Computed values

Crystal	Symmetry	Functional	Remark	Computed electronic band gap [eV]	observed
CaMgIr4	F-43m	HSE06 hybrid DFT	-	0.00	-
RbCaF3	Pm-3m	HSE06 hybrid DFT	-	8.68	band gap 10.8 eV (perovskite, impurity luminescence excitation spectrum)
ErPSe₄	P1̄, #2	HSE06 hybrid DFT	4f levels left out	1.95	-
Ba₂IrO₄	I4/mmm, #139	HSE06 hybrid DFT	-	0.00	Ba2IrO4 (I4/mmm): band gap 0.11 eV (film, 295 K, optical absorption edge)
Te₄O₉	R3̄, #148	GW (G₀W₀@r2SCAN)	-	4.16	-
InTa₃(PO₄)₆	Pc, #7	HSE06 hybrid DFT	-	5.47	-
TaMo₂B₂	P4/mbm, #127	r2SCAN meta-GGA	-	0.00	-
Ba4As2S	Fd-3m	r2SCAN+rVV10	-	1.05	-
C₁₄H₁₂O₂Se	C2/c, #15	HSE06 hybrid DFT	-	4.97	-
C₉H₁₄F₆N₃P	P1̄, #2	HSE06 hybrid DFT	-	5.76	-
Cu₃RhO₆	R3, #146	HSE06 hybrid DFT	-	1.06	-
C₁₀H₁₀AgF₆N₄PS	P2₁2₁2, #18	HSE06 hybrid DFT	-	4.02	-
Mg3Hg2Se5	I-4m2	HSE06 hybrid DFT	-	1.45	-
La4In2O	I4/mmm	r2SCAN meta-GGA	-	0.00	-
Mg₃₀AlVO₃₂	P4/mmm, #123	r2SCAN+U	-	0.31	-
CePd₃As₂	C2/m, #12	r2SCAN meta-GGA	-	0.00	-